DFT results

Compound  Space group  Case  Theory  Volume [Å³ per atom]  observed
Ta6Pd7  R-3m  -  PET-OMat-S (machine-learned potential)  16.6  -
WVTe4  Cm  -  r²SCAN+rVV10  24.9  -
PbO  Fm-3m  -  MACE-MPA-0 (machine-learned potential)  18.3  PbO (P4/nmm): volume = 19.88 Å³/atom (300 K, diffraction)
YAlN2  C2/m  -  SevenNet-l3i5+D3(BJ) (machine-learned potential)  11.7  -
SnH3Br  Cmc21  -  r²SCAN+D3(BJ)  19.3  -
Pd3Cu3Sn2  Pmmm  -  r²SCAN  15.0  -
RuRh4Ni  Amm2  -  GGA-PBEsol  13.0  -
Sr2Ni3Sb4  P-4m2  -  r²SCAN  23.2  -
LaFCl2  P63/mmc  +0.8% biaxial strain parallel to (0001)  r²SCAN+D3(BJ)  24.1  -
V5Ir  Cmmm  at 8 gigapascals  r²SCAN  12.9  -
Bi2SbGaS6  R3m  at 6 GPa  HSE06+D3(BJ)  20.4  -
Ag2CdGeS2Se2  Fmm2  -  GGA-PBEsol  23.9  -
Hf4Zr2GaBi2  Amm2  -  LDA  21.2  -
InGaS3  P61  at 3 gigapascals  GGA-PBEsol  21.5  -
Cs2LiNF6  Fm-3m  -  GGA-PBEsol  14.8  -
RuAgCu2  P2/m  +1.2% biaxial strain parallel to (001)  GGA-PBEsol  13.5  -
IrCu3Al4  Cmmm  -  MACE-MPA-0 (machine-learned potential)  13.3  -
GaGe  F-43m  -  GGA-PBEsol  23.5  -
RuZn4Cd2  I4/mmm  -  r²SCAN  16.8  -
Sc8SnP6  R-3  at 1.5 gigapascals  r²SCAN  21.3  -
TaVCo4Mo2  P-4m2  -  PET-OMat-S (machine-learned potential)  13.0  -
Ag2B2SSe3  C2  ordered C2 structure with 50% unlike-atom pairs  GGA-PBEsol  17.7  -
wurtzite ZnS  -  -1.5% biaxial strain parallel to (11-20)  CHGNet 0.3.0 (machine-learned potential)  20.0  unstrained ZnS (P63mc): volume = 19.81 Å³/atom (diffraction)
Sc3Cd2In  P4/mmm  +1.2% biaxial strain in the (100) plane  r²SCAN  22.2  -
IrF4  Fdd2  at 2.5 gigapascals  r²SCAN  12.1  -
SrAu2Sn2  P4/nmm  -  GGA-PBEsol  24.5  -
Sc2CI2  P-3m1  -1% biaxial strain in the (0001) plane  r²SCAN+D3(BJ)  22.8  -
inverse perovskite Sr3SnO  -  -3% biaxial strain parallel to (001)  TPSS  26.4  -
InAlPAs  Pmm2  at 6 GPa  GGA-PBEsol  22.3  -
YSc2InN  P4/mmm  -  r²SCAN  19.3  -
CaZnSi  P-6m2  -  GGA-PBEsol  20.8  -
MnB2SiO6  R-3  -  r²SCAN  8.6  -